DFT results

Q: What does DFT-r2SCAN give for TbRu2B2 (space group I4/mmm, #139) (-1.5% strain along [110], no Poisson relaxation)?
A: The lowest optical phonon at the zone centre (negative if imaginary) is 92.20 cm⁻¹.

Q: What does MACE-MPA-0 (machine-learned potential) give for FeMn3PtNi4 (space group Imm2, #44) (remark: not the ground state)?
A: The bulk modulus is 136 GPa.

Q: What does DFT-HSE06 give for ScRhNiGa (space group F-43m, #216)?
A: The formation energy is -0.9 eV/atom.

Task: estimate the DFT-HSE06 result for Sr2CdSi (space group Amm2, #38).
Answer: volume 32 Å³/atom

Task: estimate the HISS result for CsPbBr3 (space group I4/mcm, #140).
Answer: computed band gap 2.7 eV

Task: estimate the DFT (LDA) result for VTaCN (space group P-6m2, #187).
Answer: density of states within about 0.2 eV of the Fermi level 0.533 states/eV per atom and mean Fermi velocity 4.509 10⁵ m/s

Q: What does DFT-r2SCAN give for Al4P2AsSb (space group Amm2, #38)?
A: The lattice constant a is 4.027 Å, the lattice constant b is 8.061 Å, the lattice constant c is 11.41 Å, the density is 3.287 g/cm³, the mean distance to the nearest neighbour is 2.430 Å and the shortest distance from As to its first shell of neighbours is 2.464 Å.

Q: What does DFT-PBEsol give for Ga2AlAsSb2 (space group P3m1, #156) ([0001] axis strained uniaxially by +2.25%)?
A: The computed band gap is 0.0 eV.

Task: estimate the DFT-r2SCAN result for RuIr3 (space group I4/mmm, #139).
Answer: volume 14 Å³/atom

Q: What does DFT-HSE06 give for InTeS (space group Cmcm, #63) (under an applied pressure of 3 GPa) (remark: without LO-TO splitting)?
A: The highest zone-center phonon is 263 cm-1.

Task: estimate the v2-sregTM result for Ga4BiSb3 (space group I4mm, #107).
Answer: density of states within about 0.2 eV of the Fermi level 0.339 states/eV per atom

Q: What does DFT-r2SCAN give for WSi (space group P213, #198) (constrained to the CrSi lattice)?
A: The density of states within about 0.2 eV of the Fermi level is 0.449 states/eV per atom.

Task: estimate the DFT-r2SCAN result for Ta4GaC2P (space group P-6m2, #187).
Answer: resistivity at 300 K 21 μΩ cm

In experiments on AgGaSe2 (I-42d), the volume is 24.42 Å³/atom (diffraction).
Q: What does MACE-MPA-0+D3(BJ) (machine-learned potential) give for chalcopyrite AgGaSe2 (space group I-42d, #122)?
A: The volume is 25 Å³/atom.

Q: What does DFT-HSE06 give for BaCuGa3 (space group I4mm, #107) (constrained to the BaCuSn3 lattice)?
A: The density of states within about 0.2 eV of the Fermi level is 0.514 states/eV per atom.

Task: estimate the PET-OMat-S (machine-learned potential) result for Al3As2Sb (space group I-4m2, #119).
Answer: volume 26 Å³/atom

Q: What does DFT-PBEsol give for Mn2InGa (space group P4/mmm)?
A: The lowest optical phonon at the zone centre (negative if imaginary) is 105.2 cm⁻¹.

Task: estimate the HSE12s result for ZrAuGe2 (space group P4/nmm, #129) (remark: without LO-TO splitting).
Answer: highest zone-center phonon 220 cm-1

Q: What does r2SCAN+SOC give for Zr2TaRh9 (space group P-3m1, #164)?
A: The density of states within about 0.4 eV of the Fermi level is 0.740 states/eV per atom and the energy of mixing from TaRh3 and ZrRh3 in the Pm-3m structure is -3.904 meV/atom.

Q: What does SevenNet-l3i5 (machine-learned potential) give for NbRu3Si4 (space group R3)?
A: The formation energy is -0.6 eV/atom.

Task: estimate the DFT-r2SCAN result for InGaAs2 (space group I-42d).
Answer: volume 25 Å³/atom

Q: What does DFT-r2SCAN give for Li2MnSnSe4 (space group I-4, #82)?
A: The magnetic moment is 0.0 μB/atom.

Task: estimate the PET-MAD-S 1.6 (machine-learned potential) result for BaZn3In (space group I4mm, #107).
Answer: elastic constant C44 14.92 GPa, Poisson's ratio (Hill average) 0.336, longitudinal speed of sound in a polycrystal 3.149 km/s, transverse speed of sound in a polycrystal 1.564 km/s and elastic Debye temperature 181.9 K

Q: What does DFT-r2SCAN give for Ru2Ni (space group C2/c, #15)?
A: The electron-phonon coupling constant λ is 0.422 and the electrons' mean free path at 300 K is 4.015 nm.

Q: What does AM05 give for In2Ga3BAs6 (space group Pmm2)?
A: The volume is 23 Å³/atom.

Task: estimate the DFT-PBEsol result for Sr4SSe3 (space group P4/mmm, #123) (remark: doubtful).
Answer: electron effective mass 0.38 m_e

Q: What does PET-OMat-S (machine-learned potential) give for V6Mo3Ti2Cr (space group Immm)?
A: The volume is 14 Å³/atom.

Q: What does DFT-PBEsol give for InGaAl4P6 (space group P3m1) (remark: doubtful)?
A: The mean electronic relative permittivity is 9.078, the mean lattice thermal conductivity at 300 K is 29.68 W/(m K), the lattice thermal conductivity across the c axis at 300 K is 37.47 W/(m K), the lattice thermal conductivity along the c axis at 300 K is 14.09 W/(m K), the mean lattice thermal conductivity at 300 K with a single isotope of each element is 29.91 W/(m K) and the long-wavelength refractive index (mean over directions) is 3.013.

In experiments on NiO (R-3m), the band gap is 4.0 eV (powder, O K-edge x-ray emission and absorption).
Q: What does PBEsol+DMFT give for NiO (space group R-3m, #166)?
A: The computed band gap is 4.7 eV.

Task: estimate the DFT-r2SCAN result for HfRh4Zn2Ga (space group P4/mmm, #123).
Answer: volume 14 Å³/atom

Task: estimate the DFT-PBEsol result for YTi2 (space group R-3m, #166) (constrained to the YSc2 lattice).
Answer: resistivity times mean free path, ρλ (along c) 24.70 10⁻¹⁶ Ω m²

Task: estimate the DFT-r2SCAN result for LuSc3N2O3 (space group Cm, #8).
Answer: mean electronic relative permittivity 5.393 and long-wavelength refractive index (mean over directions) 2.322